We ran r2SCAN on the Hf_{La} defect in rhombohedral MgLa2SnO6 (R-3) (site fraction 1/6) and found that its lattice constant a is 5.690 Å, its lattice constant c is 14.04 Å, its mean distance from the doped site to its 3 nearest neighbours is 1.993 Å and its change in volume per atom is 1.827 %.
When hexagonal TaMnGe(10-10) (P-62m) (22.2 Å thick) is calculated with PBEsol, the work function is 4.34 eV.
We ran PBEsol on the Mo_{Ta} defect in cubic TiTaNbRh (F-43m) (site fraction 1/8) and found that its density of states within about 0.4 eV of the Fermi level is 0.798 states/eV per atom.
When a neutral Al-on-Mo antisite (next to 9 Al and 3 Co) in Mo2CoAl9 (P1) (36-atom cell, from the pure elements) is calculated with BEEF-vdW (remark: doubtful: it includes the strain energy of another functional's geometry), the formation energy is 0.04 eV.
When trigonal SrVZnF6 (P312) is calculated with vdW-DF-cx, the mean electron effective mass is 0.64 m_e.
When monoclinic YHOS (P2_1/m) is calculated with HSE06, the shortest distance between two atoms is 0.966 Å.
When monoclinic Mg4CuGa(001) (C2/c) (9.5 Å thick) is calculated with SG4 (remark: doubtful: it includes the strain energy of another functional's geometry), the surface energy is 0.99 J/m2.
We ran HSE06 on tetragonal SrCa2LaIr (P4/mmm) and found that its formation energy is -0.30 eV/atom.
When a thin (10-10)-oriented layer of MgRh2 (approximately 13 Å thick, with In on the outermost Mg sites) is calculated with HSE12s, the calculated band gap is 0.00 eV.
When monoclinic Zr2SOH2Br2 (Pm) is calculated with SevenNet-l3i5+D3(BJ) (machine-learned potential), the energy of mixing from ZrSHBr and ZrOHBr in the R3m structure is -1.925 meV/atom.
We ran r2SCAN on cubic MgZrPdCu(110) (F-43m) (9.1 Å thick) and found that its surface energy is 1.48 J/m2.
We ran PBEsol on hexagonal CaYRh4Sn2(11-20) (P-6m2) (8.9 Å thick) and found that its calculated band gap is 0.00 eV.
We ran HSE06 on Cd substituting for In in Tl3In2I5 (C2/m) (1 in 6) and found that its calculated widest gap near the Fermi level is 0.949 eV, its calculated gap between filled and empty levels is 0.849 eV, its net spin moment of the cell is 1 μB and its largest spin moment on one atom is 0.326 μB.
When the (110) surface of Pt2ZnSi2 (C2/m) (16.5 Å film) is calculated with PBEsol, the surface energy is 1.49 J/m2.
When the neutral V_{Ag} defect in tetragonal AgCuHgGeTe4 (I-4) (vs. pure elements, 32 atoms/cell) is calculated with mBEEF (remark: doubtful: it includes the strain energy of another functional's geometry), the formation energy is 0.73 eV.
When the neutral V_{Ca} defect (next to 3 Au and 4 Pt) in orthorhombic Ca2PtAu (Amm2) (cell size N_atoms = 24) is calculated with HSE06, the density of states within about 0.4 eV of the Fermi level is 0.289 states/eV per atom.
We ran TASK on the Hf_{K} defect in orthorhombic KNbO3 (dopant: Hf, 25%) (remark: doubtful) and found that its net spin moment of the cell is 3 μB.
We ran r2SCAN on monoclinic Mg3Ag2Ga9(010) (C2/m) (9.6 Å thick) and found that its work function is 4.43 eV.
We ran LDA on rhombohedral Pb2SeTe (R3m) and found that its volume is 30.6 Å³/atom.
We ran PET-OMat-S (machine-learned potential) on the neutral Hg_{Tl} defect in tetragonal HgTl2F2 (I4/mmm) (vs. pure elements, 25 atoms/cell) and found that its formation energy is 1.65 eV.
When tetragonal LuSbO4 (P4/nbm) is calculated with MACE-MPA-0 (machine-learned potential) (remark: doubtful: the cell is unstable against strain in DFT), the elastic constant C11 is 248.1 GPa, the elastic constant C12 is 90.01 GPa, the elastic constant C13 is 109.7 GPa, the elastic constant C33 is 344.3 GPa and the elastic constant C44 is -103.8 GPa.
We ran r²SCANh on the Se_{Te} defect in orthorhombic SnTe (Pnma) (dopant: Se, 6.25%) and found that its calculated widest gap near the Fermi level is 0.852 eV and its calculated gap between filled and empty levels is 0.852 eV. Measurements on undoped SnTe (rock salt, Fm-3m) find a band gap of 0.18 eV.
We ran PBEsol on Ru substituting for Cu in SrCuO2 (Cmcm) (1 in 8) and found that its density of states within about 0.4 eV of the Fermi level is 0.250 states/eV per atom and its largest spin moment on one atom is 1.536 μB.
We ran PBEsol on orthorhombic Pd6CuZn2(100) (Fmmm) (8.0 Å thick) (remark: doubtful) and found that its density of states within about 0.2 eV of the Fermi level is 0.718 states/eV per atom.
When tetragonal Ru3ZnSi2(110) (P4/mmm) (8.2 Å thick) is calculated with vdW-DF-C09, the work function is 4.77 eV.
When the neutral V_{Mo} defect in hexagonal WMo2Se2Te4 (P-6m2) (vs. pure elements, 36 atoms/cell) is calculated with PBEsol (remark: doubtful: it includes the strain energy of another functional's geometry), the formation energy is 2.86 eV.
When tetragonal Cd2SSe (I-42d) is calculated with MGGAC, the calculated widest gap near the Fermi level is 1.909 eV and the calculated gap between filled and empty levels is 1.909 eV.
We ran HSE06 on rhombohedral ZnSnSbBi(11-20) (R3m) (9.1 Å thick) (remark: doubtful: this k-mesh is coarse for a metal) and found that its electron affinity is 4.28 eV.
We ran r2SCAN on Zr2CrIr2CuAl2 (P-4m2) and found that its density of states within about 0.4 eV of the Fermi level is 0.313 states/eV per atom, its spin polarisation near the Fermi level is 51.25 % and its largest spin moment on one atom is 3.315 μB.
We ran PBEsol on Na3Ba3As2Bi (P-62m) (remark: without LO-TO splitting) and found that its highest zone-center phonon frequency is 185 cm-1.
We ran AM05 on the Mn_{Ru} defect in B2 TiRu (site fraction 1/16) (remark: doubtful: the average over energy may be far from the value at the Fermi level itself, and can even change the other way) and found that its density of states within about 0.4 eV of the Fermi level is 0.292 states/eV per atom.
When CoB2SnO6 (R-3) is calculated with r²SCAN+rVV10, the largest spin moment on one atom is 2.677 μB.